{"formula": "MnFe2Pt3Ni6", "sg": "Pmm2", "case": "+1.2% biaxial strain in the (100) plane", "xc": "MACE-MPA-0 (machine-learned potential)", "volume [Å³/atom]": 13}
{"formula": "AlB2P2Sb", "sg": "P3m1", "xc": "DFT-r2SCAN", "volume [Å³/atom]": 17}
{"formula": "rubidium fluorosulfite", "sg": "P21/m", "case": "-1% (001) biaxial strain", "xc": "PBEsol+D3", "volume [Å³/atom]": 17, "lab value": "unstrained RbSO2F (P21/m): volume = 19.46 Å³/atom (diffraction)"}
{"formula": "In2S3", "sg": "I41/amd", "case": "-0.5% biaxial strain in the (001) plane", "xc": "MACE-MPA-0+D3(BJ) (machine-learned potential)", "volume [Å³/atom]": 24, "lab value": "unstrained In2S3 (I41/amd): volume = 23.49 Å³/atom (293 K, diffraction)"}
{"formula": "rock-salt indium(III) nitride", "xc": "DFT-PBE", "volume [Å³/atom]": 13, "lab value": "InN (P63mc): volume = 15.39 Å³/atom (diffraction)"}
{"formula": "AuAlO2", "sg": "R-3m", "case": "at 6 GPa", "xc": "DFT-PBE", "volume [Å³/atom]": 11}
{"formula": "In2ClI", "sg": "Amm2", "case": "+0.75% axial strain in the [010] direction", "xc": "rev-vdW-DF2", "volume [Å³/atom]": 34}
{"formula": "indium monotelluride", "sg": "P63/mmc", "xc": "PBE+D3(BJ)", "volume [Å³/atom]": 35, "lab value": "InTe (Fm-3m): volume = 29.22 Å³/atom (diffraction)"}
{"formula": "lithium silver oxide LiAg7O4", "sg": "R-3m", "xc": "MACE-MPA-0 (machine-learned potential)", "volume [Å³/atom]": 18}
{"formula": "Zr3O", "sg": "P6322", "xc": "SevenNet-l3i5 (machine-learned potential)", "volume [Å³/atom]": 18, "lab value": "Zr3O (R-3c): volume = 17.83 Å³/atom (diffraction)"}
{"formula": "scandium indium gallium oxide ScInGa2O6", "sg": "R3", "case": "100% unlike-species pairs, R3 ordering", "xc": "MACE-MPA-0 (machine-learned potential)", "volume [Å³/atom]": 11}
{"formula": "Ti2CrN3", "sg": "C2/m", "xc": "PET-OMat-S (machine-learned potential)", "volume [Å³/atom]": 9}
{"formula": "Nb2CS", "sg": "Pmc21", "case": "under 4.5 GPa", "xc": "DFT-r2SCAN", "volume [Å³/atom]": 15}
{"formula": "sodium bismuth zirconium oxide NaBiZr2O6", "sg": "P4/mmm", "xc": "MACE-MPA-0+D3(BJ) (machine-learned potential)", "volume [Å³/atom]": 14}
{"formula": "GeSi4C5", "sg": "I-4", "xc": "PET-MAD-S 1.6 (machine-learned potential)", "volume [Å³/atom]": 11}
{"formula": "tin germanide SnGe", "sg": "P63mc", "xc": "DFT-r2SCAN", "volume [Å³/atom]": 29}